Computed values

Within rVV10, cinnabar-type mercuric telluride is found to have a theoretical band gap of 0.4 eV. Measurements on HgTe (phase not stated) find a band gap of 0.0 eV (zero-gap material).

Within r2SCAN+rVV10, AlCsTe₃ (P2₁/c, monoclinic) is found to have an O₂ uptake by weight in the first reaction step of 4.4 %.

Within r2SCAN+rVV10, Hf₂NS₂ (P3̄m1, trigonal) is found to have a net magnetic moment μ of 0.0 μB per atom.

Within r²SCAN, FeONBr₃ (Cc, monoclinic) is found to have a crystallographic density D_x of 3.61 g cm⁻³ and a cohesion energy of 3.05 eV atom⁻¹.

Within r²SCAN, Ni₃Sr₂Sb₂O₁₂ (C2/m, monoclinic) is found to have an E_form of -1.8 eV atom⁻¹.

Within r2SCAN+rVV10, IOF (P2₁2₁2₁, orthorhombic) is found to have a crystallographic density D_x of 5.00 g cm⁻³, a ΔE vs. competing phases of 100 meV per atom and a cohesion energy of 2.47 eV atom⁻¹.

Within GGA-PBE, Ti₂ZrN₃I₃ (Pmmn, orthorhombic) is found to have an E_form of -1.2 eV atom⁻¹.

CuNiF5 (C2) was studied in r2SCAN+U, where its net magnetic moment μ equals 0.0 μB per atom.

Within PBEsol+DMFT at 600 K with a fixed double counting, paramagnetic, Fe₂CoNiSe₈ (P2, monoclinic) is found to have a theoretical paramagnetic-phase band gap from dynamical mean-field theory of 0.0 eV, a mass renormalisation factor within DMFT of 1.9, a Sommerfeld coefficient γ per formula unit from DMFT of 39.4 mJ/(mol K²), a largest instantaneous local magnetic moment along one axis from DMFT of 1.58 μB and a maximum persistent local moment μ_loc (one Cartesian component, paramagnetic DMFT) of 0.6 μB.

Within r²SCAN, CrBa₃S₅ (P6₃/mcm, hexagonal) is found to have a theoretical band gap of 0.0 eV.

Within HSE, praseodymium orthotantalate (PrTaO₄) (P2/c, monoclinic) (remark: 4f levels left out) is found to have a theoretical minimum vertical gap between the valence and conduction bands of 6.05 eV.

Within GGA-PBE, ErVO4 (I41/a) is found to have a bulk modulus B_0 of 147 GPa. Experiment gives it a bulk modulus of 158 GPa (high-pressure powder XRD in methanol-ethanol).

Ir₅Eu₂P₂ (R3̄m, rhombohedral) was studied in r²SCAN, where its E_form equals -0.7 eV atom⁻¹.

Sr₂SnO₈H₈ (P2₁/c, monoclinic) was studied in r2SCAN+rVV10, where its cell volume per atom equals 10 Å³/atom. When it is measured, the volume is 9.86 Å³/atom (diffraction).

Within r²SCAN, KCo4O8 (I4/m) (remark: the magnetic order is undecided) is found to have a maximum local moment m_max of 0.51 μB, a net magnetization of 0.00 T, a Fermi-level spin polarization magnitude of 0.0 % and a lowest energy among non-FM spin configurations, referenced to FM of -1.8 meV per magnetic atom.

KInTe2 (I-42d) was studied in HSE, where its theoretical minimum vertical gap between the valence and conduction bands equals 2.04 eV, its crystallographic density D_x equals 4.08 g cm⁻³ and its ΔE vs. competing phases equals 39 meV per atom.

MnCrO₄H (P2₁, monoclinic) was studied in r2SCAN+rVV10, where its bulk modulus B_0 equals 207 GPa.

Within GGA-PBE, monoclinic sodium yttrium chloride is found to have a cell volume per atom of 26 Å³/atom. When it is measured, the volume is 25.23 Å³/atom (293 K, diffraction).

TlNiCl3 (P63/mmc) was studied in r2SCAN+U+rVV10, where its crystallographic density D_x equals 5.28 g cm⁻³ and its ΔE vs. competing phases equals -13 meV per atom.

Within r²SCAN, Si₃As₄ (P4̄3m, cubic) is found to have an E_form of -0.1 eV atom⁻¹.

TlKSe₂ (I4/mcm, tetragonal) was studied in GGA-PBE, where its E_form equals -0.6 eV atom⁻¹.

Within GGA-PBEsol, Cu₂BaO₂ (C222, orthorhombic) is found to have an E_form of -1.3 eV atom⁻¹.

lanthanum metaborate (LaB₃O₆) (P2₁, monoclinic) was studied in r²SCAN, where its crystallographic density D_x equals 5.00 g cm⁻³, its ΔE vs. competing phases equals 5 meV per atom and its cohesion energy equals 6.93 eV atom⁻¹. As measured, LaB3O6 (C2/c) has a density of 4.2 g/cm³ (single crystal, X-ray density, X-ray diffraction).

Within r2SCAN+rVV10, CdTlCsCl₄ (P2₁/m, monoclinic) is found to have a crystallographic density D_x of 4.40 g cm⁻³, a ΔE vs. competing phases of 79 meV per atom and a cohesion energy of 2.99 eV atom⁻¹.